Simulation summary

| formula | space group | system | theory | remark | result | experiment |
|---|---|---|---|---|---|---|
| rammelsbergite (NiAs2) | Pnnm, #58 | +0.8% biaxial strain in the (001) plane | DFT (PBEsol) | - | D(E) averaged from about 0.2 eV below to about 0.2 eV above EF 0.404 states/eV per atom; strain energy Es 1.209 meV per atom; average of the two in-plane principal stresses (tension taken as positive) 1.528 GPa | - |
| ordered Sn0.625Si0.375 | P-43m, #215 | - | DFT (PBE) | doubtful | hardness (Vickers, empirical estimate) 2.960 GPa; vL (polycrystal) 3.992 km s⁻¹; polycrystalline transverse sound velocity 2.043 km s⁻¹; Debye temperature derived from elastic moduli 219.4 K | - |
| In2GaP3 | Cm | - | DFT (PBEsol) | - | average of the 4 shortest interatomic distances from the P site 2.484 Å | - |
| ZrCrN2 | P-6m2, #187 | - | WC | not the ground state | cell volume per atom 12.5 Å³ per atom | - |
| ordered GaP0.25As0.5Sb0.25 | Amm2, #38 | - | PET-OMat-S (machine-learned potential) | without LO-TO splitting | ω_max(Γ) 315 cm-1 | - |
| TiAs | P63/mmc, #194 | -1.5% uniaxial strain along [1-100] | DFT (PBE) | - | D(E) averaged from about 0.2 eV below to about 0.2 eV above EF 0.458 states/eV per atom; strain energy Es 1.689 meV per atom; uniaxial stress (tension positive) -2.038 GPa | - |
| InGa2PAs2 | Imm2 | -3% biaxial strain in the (001) plane, other dimensions held | DFT (PBEsol) | - | reciprocal of the direction-averaged inverse hole effective mass 0.111 m₀; strain energy Es 22.29 meV per atom; average of the two in-plane principal stresses (tension taken as positive) -5.289 GPa | - |
| ordered Cd0.125Zn0.875Te | R3m, #160 | +1% biaxial strain in the (0001) plane | PET-OMAD-S (machine-learned potential) | - | strain energy Es 1.642 meV per atom; average of the two in-plane principal stresses (tension taken as positive) 0.909 GPa | - |
| NbMo | Cmmm, #65 | +3% biaxial strain in the (100) plane, other dimensions held | DFT (PBEsol) | - | computed E_gap 0.00 eV | - |
| C15 Au2Pb | - | +0.8% biaxial strain in the (001) plane | PET-OMAD-S (machine-learned potential) | - | strain energy Es 0.197 meV per atom; average of the two in-plane principal stresses (tension taken as positive) 0.229 GPa | - |
| PdAu2In3 | P3m1, #156 | on the lattice of NiAu2In3 | r2SCAN meta-GGA | doubtful | D(E) averaged from about 0.2 eV below to about 0.2 eV above EF 0.271 states/eV per atom | - |
| TiO2-II | Pbcn, #60 | +0.5% uniaxial strain along [001] | DFT (PBEsol) | - | cell volume per atom 10.2 Å³ per atom | unstrained TiO2 (P42/mnm): volume 10.39 Å³/atom (diffraction) |
| Mg2SnHfO6 | R3 | - | MACE-MPA-0 (machine-learned potential) | without LO-TO splitting | ω_max(Γ) 644 cm-1 | - |
| ordered Al0.75Ga0.25Sb0.5As0.5 | Fmm2, #42 | +1.6% biaxial strain in the (001) plane | LAK | - | electron effective mass m* 0.17 m₀ | - |
| ordered InAs0.75P0.25 | P-43m, #215 | - | PBE+D3(BJ) | without LO-TO splitting | ω_max(Γ) 295 cm-1 | - |
| CdInGaS4 | P222, #16 | - | r2SCAN+rVV10 | doubtful | reciprocal of the direction-averaged inverse hole effective mass 0.505 m₀ | - |
| Hf2Ta3N5 | R-3m, #166 | - | revPBE | doubtful | D(E) averaged from about 0.2 eV below to about 0.2 eV above EF 0.363 states/eV per atom | - |
| Ga7As6Sb | I-4m2, #119 | +1.6% biaxial strain in the (001) plane | DFT (PBEsol) | - | unit-cell edge length a 4.121 Å; lattice constant c 39.37 Å; crystal density 5.261 g cm⁻³; average nearest-neighbor distance ⟨dNN⟩ 2.486 Å; shortest Sb–neighbor distance in the first coordination shell 2.601 Å; longest Sb bond length in the first coordination shell 2.601 Å | - |
| Sc3GaAl2N6 | Amm2, #38 | +2.4% biaxial strain in the (100) plane, other dimensions held | DFT (PBEsol) | - | computed lowest direct bandgap 1.416 eV | - |
| Ge5C7 | Cm, #8 | -1.5% biaxial strain in the (010) plane | r2SCAN meta-GGA | - | unit-cell edge length a 13.27 Å; b-axis length 2.875 Å; lattice constant c 7.696 Å; crystal density 5.145 g cm⁻³; average nearest-neighbor distance ⟨dNN⟩ 1.747 Å; shortest C–neighbor distance in the first coordination shell 1.338 Å | - |
| GeCrTe3 | - | sheet | DFT (PBE) | - | reciprocal of the direction-averaged inverse hole effective mass 0.188 m₀; maximum spin magnetic moment on a single atom 3.057 μ_B | - |
| ordered Ta1.5Nb1.5Ga | Pmm2, #25 | - | DFT (PBEsol) | - | cell volume per atom 16.8 Å³ per atom | - |
| Fe2Co3Ag3 | P4mm, #99 | +0.75% uniaxial strain along [001] | DFT-LDA | - | cell volume per atom 12.7 Å³ per atom | - |
| zinc-blende GaN | F-43m, #216 | - | LAK | - | cell volume per atom 11.8 Å³ per atom | GaN (P63mc): volume 11.52 Å³/atom (diffraction) |